compound  space group  case  theory  volume [Å³ per atom]  lab value
4H-tin diselenide  -  -  PBE+D3(BJ)  25.5  SnSe2 (P-3m1): volume = 25.74 Å³/atom (diffraction)
TiNbO4  Cmmm  -  RPBE  11.6  -
InBN2  R3m  -  PET-MAD-S 1.6 (machine-learned potential)  10.5  -
orthorhombic SrCa3Zn2As4  Amm2, no. 38  -  r²SCAN  29.2  -
orthorhombic La3NbO7  Cmcm, no. 63  (001) in-plane biaxial strain of +3%  PET-OMat-S+D3(BJ) (machine-learned potential)  15.6  unstrained La3NbO7 (Cmcm): volume = 15.01 Å³/atom (diffraction)
rhombohedral CsGeCl3  R3m  +0.75% uniaxial strain along [1-100]  rSCAN  31.8  -
trigonal silica (SiO2)  P3121, no. 152  -  LDA  12.3  volume = 12.56 Å³/atom (diffraction)
LiCdH2  P4/mmm  at 10 GPa  vdW-DF-cx  9.9  -
hexagonal BaAlBO3F2  P-62c, no. 190  (0001) in-plane biaxial strain of -0.5%  PET-OMAD-S (machine-learned potential)  11.9  unstrained BaAlBO3F2 (P63/m): volume = 12.12 Å³/atom (diffraction)
CdCl2-type cobalt chloride  R-3m, no. 166  +1.6% [11-20] uniaxial strain  rVV10  20.9  unstrained CoCl2 (R-3m): volume = 21.09 Å³/atom (diffraction)
hexagonal Ta2NbP3  P-6, no. 174  -  revPBE  18.3  -
rock-salt YBi  Fm-3m  -  LDA  29.5  -